{"compound": "Al₂C₆Cl₁₀N₂S₄", "space_group": "P-1", "lab value": "volume 22.63 Å³/atom (293 K, diffraction)", "method": "HSE06+D3", "mean atomic volume [Å3/atom]": 23}